Calculated properties

We ran PET-OMat-S (machine-learned potential) on stannite Cu₂HgSiTe₄ and found that its volume is 28.8 Å³/atom.
When monoclinic CdLi₂Se₃SiTe (space group Cm) is calculated with r2SCAN meta-GGA, the hole mass (harmonic mean over directions) is 1.012 m_e and the highest zone-centre vibration of the computed cell is 427.6 cm⁻¹.
We ran r2SCAN meta-GGA on trigonal AlAs₂Ga₃N₂ (space group P3m1) and found that its density is 5.151 g/cm³, its mean distance to the nearest neighbour is 2.112 Å, its lattice constant a is 3.596 Å, its lattice constant c is 11.92 Å and its mean distance from the N site to its 4 nearest neighbours is 2.090 Å.
We ran rVV10 on monoclinic OSSb₂Te (space group C2/m) and found that its bulk modulus is 28 GPa.
When monoclinic As₃SbSn₂Zn₂ (space group C2) ((001) biaxial strain, ε_∥ = -2.4%, ε_⊥ = 0) is calculated with SG4, the energy relative to the unstrained cell is 13.78 meV/atom and the mean in-plane stress, positive in tension is -3.582 GPa.
In experiments on CdP2Si (I-42d), the smallest direct gap is 2.75 eV (chalcopyrite, 300 K, electroreflectance). When tetragonal CdP₂Si (space group I4̄2d) is calculated with r²SCAN0, the computed smallest direct gap is 2.804 eV.
We ran GGA-PBEsol on tetragonal AgCuY (space group I4mm) and found that its lowest optical phonon at the zone centre (negative if imaginary) is 118.7 cm⁻¹, its resistivity from phonons at 300 K (in the basal plane) is 12.02 μΩ cm, its resistivity from phonons at 300 K (along c) is 15.91 μΩ cm, its electron-phonon coupling constant λ is 0.237 and its electrons' mean free path at 300 K is 11.61 nm.
We ran r²SCAN+rVV10 on monoclinic SeSn₂Te₂ (space group C2/m) and found that its volume is 29.8 Å³/atom.
We ran PET-MAD-S 1.6 (machine-learned potential) on monoclinic Cu₂HgSe₂SiTe₂ (space group C2) and found that its bulk modulus is 57 GPa.
We ran M06-SX on YPb2SbO6 (space group C2/m) and found that its computed smallest direct gap is 3.783 eV.
When unstrained AlCu (C2/m) is measured, the volume is 14.03 Å³/atom (diffraction). We ran HSEsol on AlCu (space group P6/mmm) (-2.4% uniaxial strain along [1-100]) and found that its volume is 14.6 Å³/atom.
We ran GGA-PBEsol on hexagonal Ca₄ClIN₂ (space group P6̄m2) (P = 2 GPa) and found that its computed band gap is 2.15 eV.